Calculated properties

Ga₆P₅N in #157 was studied in DFT (PBE), where its reciprocal of the direction-averaged inverse hole effective mass equals 0.244 mₑ, its Voigt–Reuss–Hill shear modulus equals 54.94 GPa, its Young's modulus E in the Hill approximation equals 135.9 GPa, its highest Γ-point phonon frequency of the simulation cell equals 519.7 cm⁻¹, its ΔH_mix relative to GaP (P3m1) and GaN (P3m1) equals 64.73 meV per atom and its isotropic Poisson ratio (VRH) equals 0.237.
the (100) Sn₂Ge₃ surface in #12 (H-terminated 18.7 Å slab) was studied in DFT (PBEsol) (remark: doubtful), where its density of states N(E) averaged over approximately EF ± 0.2 eV equals 0.032 states/eV per atom.
the (11-20) Ga₂InAs₂Sb surface in #156 (thickness t = 6.3 Å) was studied in DFT (LDA), where its theoretical minimum direct band gap equals 0.452 eV.
the (110) PtLi₂Sb surface in #216 (thickness t = 9.0 Å) was studied in DFT (r2SCAN), where its WF equals 4.06 eV.
As measured, AuSn4 (Aea2) has a volume of 24.84 Å³/atom (diffraction). eta-AuSn4 in Ccce was studied in DFT (PBE), where its average volume per atom equals 26.2 A^3/atom.
A sheet of Bi4Sb2Te9 in C2/m (1 layer) was studied in PET-OMAD-S+D3(BJ) (machine-learned potential), where its cleavage energy Ecl equals 0.73 J/m².
The (100) surface of LaYSi in I4/mmm (8.9 Å film) was studied in DFT (PBEsol), where its surface energy equals 1.00 J/m².
A phosphorus substitutional on silicon (site 1 of 7) in SnSi₇ in #156 (on 1 of 28 sublattice sites) was studied in PET-OMat-S (machine-learned potential), where its substitution energy equals 0.26 eV.
GaAlP2 in Pmc21 was studied in MACE-MPA-0 (machine-learned potential), where its formation enthalpy equals -0.52 eV atom⁻¹.
the (001) orthorhombic tungsten semicarbide surface (thickness t = 5.2 Å) was studied in AM05 (remark: doubtful), where its density of states N(E) averaged over approximately EF ± 0.2 eV equals 0.363 states/eV per atom.
Within DFT (r2SCAN), the (110) NiCoGeSi surface in #25 (thickness t = 8.9 Å) (remark: doubtful: the cells may differ in a second way, such as a distortion that only some of them made, so their differences needn't come from the stated change) is found to have a WF of 4.84 eV.
Within DFT (r2SCAN), a cobalt substitutional on iridium in cubic Laves phase Ir₂Y (on 1 of 16 sublattice sites) is found to have a density of states N(E) averaged over approximately EF ± 0.4 eV of 0.732 states/eV per atom.